Within HSE12, a sheet of BSe (R-3m) (2 layers) is found to have a theoretical band gap of 3.59 eV.

Within HSE06 hybrid DFT, the (100) surface of TiCu4 (Pnma) (4.5 Å film) is found to have a theoretical band gap of 0.00 eV.

Within HSE06 hybrid DFT, the (101) face of Pd2Au2Al (No. 139) (8.6 Å film) is found to have a theoretical band gap of 0.00 eV.

KNa2VSe4 (No. 121) was studied in LAK, where its theoretical band gap equals 1.36 eV.

The (11-20) face of BaMg2Ag4Zn (No. 166) (9.2 Å film) was studied in HSE06 hybrid DFT, where its theoretical band gap equals 0.00 eV.

Within rev-vdW-DF2, the (110) surface of MgHf2Zr (P4mm) (6.6 Å film) is found to have a theoretical band gap of 0.00 eV.

A (110) film of La3PdZn (about 10 Å thick (on the ordered crystal's own axes), with Ce for the outermost La) was studied in DFT (PBEsol), where its theoretical band gap equals 0.00 eV.

SrAgAl2Si (No. 44) was studied in HSE12s, where its theoretical band gap equals 0.00 eV.

LiNbO2 (No. 160) was studied in HSE06 hybrid DFT, where its theoretical band gap equals 2.48 eV.

ScNbO4 (No. 63) was studied in DFT (PBEsol), where its theoretical band gap equals 3.35 eV. In the lab, ScNbO4 (monoclinic wolframite-type, P2/c) shows a band gap of 4.8 eV (powder, UV-vis diffuse reflectance).

Within HISS, the (0001) surface of Pd2Sn3 (P63/mmc) (13.0 Å film) is found to have a theoretical band gap of 0.00 eV.

Within DFT (PBEsol), the (101) surface of NaFeP (P4/nmm) (6.5 Å film) is found to have a theoretical band gap of 0.00 eV.

A sheet of Zr2SSeTe2 (Pm) (4 layers) was studied in DFT-LDA, where its theoretical band gap equals 0.00 eV.

Within HSE06 hybrid DFT, the (110) face of Sc3AuGa2 (No. 123) (7.2 Å film) is found to have a theoretical band gap of 0.00 eV.

The (0001) surface of Rh7Co2 (P-31m) (12.8 Å film) was studied in HSE06 hybrid DFT (remark: not the ground state), where its theoretical band gap equals 0.00 eV.

A (110)-cut slab of Au2Al (about 8 Å thick, with Ga for the outermost Al) was studied in HSE06 hybrid DFT, where its theoretical band gap equals 0.00 eV.